KScHf₂O₆ in P4/mmm, tetragonal | PBEsol | theoretical minimum direct band gap 2.148 eV
InGaN₂ in P3m1, trigonal | PBE0 | theoretical minimum direct band gap 2.106 eV [experiment: In0.5Ga0.5N (alloy, wurtzite, P63mc): band gap 1.75 eV (film, 295 K, optical absorption)]
rocksalt lanthanum phosphide in Fm-3m, cubic, +1.2% (001) biaxial strain | PBE0 (remark: doubtful: the step to a band edge, which was taken from another method's bands, may not hold here) | theoretical minimum direct band gap 1.193 eV
HgZnPI in P3m1, trigonal | PBE (remark: doubtful: the gap is so narrow that the bands may be crossed or inverted) | theoretical minimum direct band gap 0.108 eV
CsGaS₂-mC16, under uniaxial strain of +1% in the [010] direction | PBE+D4 | theoretical minimum direct band gap 3.102 eV
InGa4AlP6 in P3m1, on the lattice of InGa4AlAs6 | PBEsol | theoretical minimum direct band gap 0.531 eV
epsilon-iron monosilicide, under uniaxial strain of -1.5% in the [111] direction | HSEsol (remark: doubtful: the step to a band edge, which was taken from another method's bands, may not hold here) | theoretical minimum direct band gap 1.316 eV [experiment: unstrained FeSi (cubic FeSi (B20), P213): smallest direct gap 0.07 eV (single crystal, 7 K, spectroscopic ellipsometry)]
YScN₂ in P-3m1, trigonal | HSE06 (remark: doubtful: the step to a band edge, which was taken from another method's bands, may not hold here) | theoretical minimum direct band gap 1.540 eV
SnGeSiS₆ in Cc, monoclinic, P = 2 GPa | PBE0@PBE | theoretical minimum direct band gap 3.483 eV
GaAlO₃ in R-3, rhombohedral, P = 3 GPa | PBEsol | theoretical minimum direct band gap 4.324 eV [experiment: GaAlO3 (alloy, R-3c): band gap 6.45 eV (film, XPS energy-loss onset)]
SiGe in Cm, monoclinic, applied [001]–[010] shear of +2.25% | PBEsol | theoretical minimum direct band gap 0.382 eV
Sn₂ZrHfO₆ in R3m, rhombohedral | PBE | theoretical minimum direct band gap 2.754 eV
MgZn₃O₄ in P3m1, trigonal | PBE0@PBE | theoretical minimum direct band gap 3.558 eV [experiment: MgZn3O4 (alloy, P63mc): band gap 3.83 eV (film, optical absorption)]
PbFCl-type BaFBr | PBEsol | theoretical minimum direct band gap 4.730 eV [experiment: band gap 8.3 eV (excitation spectrum threshold)]
Ga₂Al₃P₅ in Imm2, orthorhombic | HSE06@PBE | theoretical minimum direct band gap 2.435 eV
Sn₃S₅Se in P3m1, trigonal | PBE+D3 | theoretical minimum direct band gap 1.025 eV
P-gold monobromide, under uniaxial strain of -1.5% in the [100] direction | revPBE+D3(BJ) | theoretical minimum direct band gap 1.679 eV
LaLuO₃ (lanthanum lutetium oxide) in P3m1, trigonal, -2.4% biaxial (0001) strain at constant perpendicular cell length | GW (G0W0@PBE) (remark: doubtful: the result may have an error that comes from the set-up or the analysis) | theoretical minimum direct band gap 4.730 eV [experiment: LaLuO3 (Pnma): optical gap 5.6 eV (at an unstated temperature, on a single crystal)]
Tl₂BiSbS₄ in C2/m, monoclinic | HSE06 | theoretical minimum direct band gap 0.414 eV
NaCl-type strontium sulphide | GW (G0W0@LDA) | theoretical minimum direct band gap 4.683 eV [experiment: smallest direct gap 4.83 eV (NaCl type, single crystal, 2 K, direct gap at X point)]
Li₃As (lithium arsenide) in P6/mmm, hexagonal | HSE06 | theoretical minimum direct band gap 1.881 eV
Ga₂AlN₃ in P3m1, trigonal, under uniaxial strain of +3% in the [11-20] direction | B3LYP | theoretical minimum direct band gap 4.075 eV [experiment: Ga2AlN3 (alloy, P63mc): band gap 4.09 eV (film, photoluminescence peak)]
Ge₂SbAlSe₅ in P3m1, trigonal, +1.6% (0001) biaxial strain | HSE06@PBE | theoretical minimum direct band gap 0.764 eV
In3GaAl2N6 in Cm, -2% uniaxial strain along [100] | HSE06@PBE | theoretical minimum direct band gap 1.780 eV